DFT results

crystal; symmetry; method; bulk modulus B [GPa]; expt.
alpha-Al2O3; R-3c; r2SCAN+rVV10; 260; bulk modulus 251 GPa (trigonal, polycrystal, 293 K)
1T-Se2V; -; vdW-DF-cx, Reuss's bound, as under hydrostatic pressure; 38; bulk modulus 46.5 GPa (1T trigonal, 300 K, high-pressure powder x-ray diffraction)
rock-salt CNb; Fm-3m, No. 225; DFT-HSE06; 332; bulk modulus 281 GPa (powder, synchrotron X-ray diffraction in a diamond anvil cell to 38 GPa)
CeIn5Rh; P4/mmm, No. 123; optB88-vdW; 69; bulk modulus 82.5 GPa (tetragonal HoCoGa5 type, single crystal, 300 K, resonant ultrasound spectroscopy)
TeYb; Fm-3m, No. 225; r2SCAN+D4; 43; bulk modulus 46 GPa (298 K)
Cl4Cs2Cu; Pnma, No. 62; rev-vdW-DF2; 15; bulk modulus 15 GPa
rock-salt CsH; Fm-3m; r2SCAN+rVV10, Reuss's bound at 300 K; 9; bulk modulus 8 GPa (NaCl structure)
perovskite NaO3Os; -; DFT-PBE; 153; bulk modulus 152 GPa (orthorhombic perovskite, synchrotron XRD compression to 41 GPa)